SrSbF5 (Pbcm, no. 57) was studied in r2SCAN, where its calculated bandgap equals 5.32 eV.

Within HSE06, Zn4P6N12S (I-43m, no. 217) is found to have a calculated bandgap of 5.83 eV.

Be2ThN2 (P-3m1, no. 164) was studied in r2SCAN, where its calculated bandgap equals 0.00 eV.

Within r2SCAN, MoIr3 (P63/mmc) is found to have a calculated bandgap of 0.00 eV.

Within HSE06, ThNAt (P4/nmm, no. 129) is found to have a calculated bandgap of 3.57 eV.

Within HSE06, Li2PdO3 (C2/m, no. 12) is found to have a calculated bandgap of 3.23 eV. Experiment gives Li2PdO3 (C2/m) a band gap of 2.29 eV (UV-vis diffuse reflectance).

CuAl5S8 (F-43m, no. 216) was studied in HSE06, where its calculated bandgap equals 2.48 eV.

Within HSE06, BaZnOS (Cmcm) is found to have a calculated bandgap of 3.41 eV. Experimentally, it has a band gap of 3.9 eV (powder, diffuse reflectance).

Within r2SCAN, Li4Ni5O7 (P-3m1, no. 164) is found to have a calculated bandgap of 2.69 eV.

Within HSE06, Na2PbF6 (R-3, no. 148) is found to have a calculated bandgap of 5.36 eV.

Ta2RuPtSn2 (P-4m2) was studied in PBE, where its calculated bandgap equals 0.48 eV.

CsSb4O6Cl (P6/mmm) was studied in HSE06, where its calculated bandgap equals 3.83 eV.

Within r2SCAN, Sc3FeC4 (Immm, no. 71) (spin-unpolarized) is found to have a calculated bandgap of 0.00 eV. In the lab, Sc3FeC4 (Immm) shows a band gap of 0 eV (a metal, no gap).

Within HSE06, AgTe3I (Pmna, no. 53) is found to have a calculated bandgap of 1.56 eV.

Cu2ZrSn (P6_3/mmc, no. 194) was studied in r2SCAN, where its calculated bandgap equals 0.00 eV.

Within HSE06, NaLaPo2 (Fd-3m, no. 227) is found to have a calculated bandgap of 1.66 eV.

magnesite (MgCO3) (R-3c) was studied in HSE06, where its calculated bandgap equals 7.16 eV.

CuKrAt (P4/nmm) was studied in DD-r2SCANH with spin-orbit coupling, where its calculated bandgap equals 2.75 eV.

Ba2CuAs (R-3m) was studied in r2SCAN, where its calculated bandgap equals 0.85 eV.

Within HSE06, CsAcO2 (P-3m1, no. 164) is found to have a calculated bandgap of 2.49 eV.

PbMg(CO3)2 (R-3) was studied in HSE06, where its calculated bandgap equals 5.78 eV.

Within HSE06, NaAs4O6Cl (R3m, no. 160) is found to have a calculated bandgap of 4.68 eV.

NaBa2VO5 (P2_1/m, no. 11) was studied in r2SCANh, where its calculated bandgap equals 3.10 eV.

CaBe2N2 (I4/mcm) was studied in HSE06, where its calculated bandgap equals 3.71 eV.

Within r2SCAN+rVV10, Sn2Bi4TeSe (R3m, no. 160) is found to have a calculated bandgap of 0.00 eV.

Tb3CuSnS7 (P6_3, no. 173) was studied in HSE06 (remark: 4f levels left out), where its calculated bandgap equals 2.56 eV.

antiperovskite Na3OI was studied in evGW0, where its calculated bandgap equals 4.44 eV.

BeAlB (F-43m, no. 216) was studied in HSE06, where its calculated bandgap equals 0.24 eV.

Within evGW0, rock-salt SrO (Fm-3m, no. 225) is found to have a calculated bandgap of 5.88 eV. In the lab, it shows a band gap of 5.8 eV.

CsPt5GaSb2 (P4/mmm, no. 123) was studied in r2SCAN+rVV10, where its calculated bandgap equals 0.00 eV.

Cs2SrTa2O7 (I4/mmm, no. 139) was studied in HSE06, where its calculated bandgap equals 3.57 eV.

VRhSb (Pnma) was studied in r2SCAN, where its calculated bandgap equals 0.10 eV.